Calculations on the (11$\bar{2}$0) facet of LaTlSSe (R3m) (t$_{film}$ = 4.3 Å) with DFT-r2SCAN yield a VBM depth below vacuum of 5.05 eV.
With DFT-r2SCAN, we obtain for $\mathrm{Fe_{Ni}}$ in Pt$_{7}$Ni (Fm$\bar{3}$m) (on 1 of 4 sublattice sites) (remark: doubtful) a substitution energy of -1.07 eV.
Calculations on $\mathrm{Ni_{i}}^{0}$ in NiCr$_{2}$S$_{4}$ (Fd$\bar{3}$m) (calculated in a cell of 28 atoms) with DFT-PBEsol (remark: doubtful) yield a DOS within ~0.4 eV of E$_{F}$ of 0.591 states/eV per atom, a spin polarization near the Fermi level of 26.07 %, a net spin magnetisation per cell of 12.27 μ_B and a largest atomic spin magnetic moment of 2.477 μ_B.
With N12-SX, we obtain for a two-dimensional crystal of HfTe$_{5}$ (Cm) (2L) a calculated smallest direct gap of 0.857 eV. When bulk HfTe5 (Cmcm) is measured, the band gap is 0.03 eV (single crystal, 185 K, ARPES).
With SevenNet-l3i5 (machine-learned potential), we obtain for $\mathrm{Sc_{Co}}$ in Co$_{2}$B (I4/mcm) (on 1 of 16 sublattice sites) a substitution energy of -0.37 eV.
Calculations on Ru$_{4}$Co$_{9}$Cu (P3m1) with PET-OMat-S (machine-learned potential) yield a formation energy from the elements of 0.13 eV atom⁻¹.
With DFT-HSE06, we obtain for the (10$\bar{1}$0) facet of LaScNi$_{2}$Ga$_{2}$ (P$\bar{3}$m1) (t$_{film}$ = 11.0 Å) a DOS within ~0.2 eV of E$_{F}$ of 0.628 states/eV per atom.
With DFT-r2SCAN, we obtain for a two-dimensional crystal of Hf$_{2}$SnSe$_{6}$ a CBM depth below vacuum of 5.65 eV.
Calculations on $\mathrm{Sc_{Zr}}$ in Heusler ZrCo$_{2}$Al (on 1 of 8 sublattice sites) with PBEsol+DMFT yield a largest long-lived d-shell local moment in the paramagnetic state of 0.362 μ_B and a highest instantaneous on-site magnetic moment of the d electrons of 1.426 μ_B.
With DFT-HSE06, we obtain for $\mathrm{H_{i}}^{0}$ in Ca$_{2}$PdAu (P4/mmm) (calculated in a cell of 32 atoms) a DOS within ~0.4 eV of E$_{F}$ of 0.389 states/eV per atom.
With HSEsol, we obtain for a slab cut parallel to the (0001) plane of La$_{2}$Pd$_{6}$P (thickness: approx. 11 Å, indexing: ordered cell) a calculated energy band gap of 0.00 eV.
Calculations on $\mathrm{Ru_{Fe}}$ in Fe$_{2}$Si$_{3}$ (P$\bar{3}$m1) (on 1 of 18 sublattice sites) with DFT-PBEsol yield a DOS within ~0.4 eV of E$_{F}$ of 0.609 states/eV per atom.
With r²SCAN+D3(BJ), we obtain for $\mathrm{V_{F}}^{0}$ (site 2 of 3) in PdGaF$_{6}$ (P$\bar{1}$) (calculated in a cell of 32 atoms) a DOS within ~0.4 eV of E$_{F}$ of 0.371 states/eV per atom.
Calculations on Sn$_{2}$PtS$_{6}$ (C2/m) with rev-vdW-DF2 yield a formation energy from the elements of -0.53 eV atom⁻¹.
Calculations on Ag$_{2}$CuAl$_{4}$ (Cm) with DFT-PBEsol yield a lattice constant c of 14.94 Å, a volumetric mass density of 5.945 g/cm^3, an average nearest-neighbor distance ⟨d$_{NN}$⟩ of 2.663 Å and an average distance between Ag and its 12 nearest neighbours of 2.832 Å.
With AM05, we obtain for the (001) surface of V (Fd-3m) (8.0 Å film) a WF of 3.02 eV. In the lab, V (Im-3m) shows a work function of 4.45 eV (polycrystal, preferred literature value).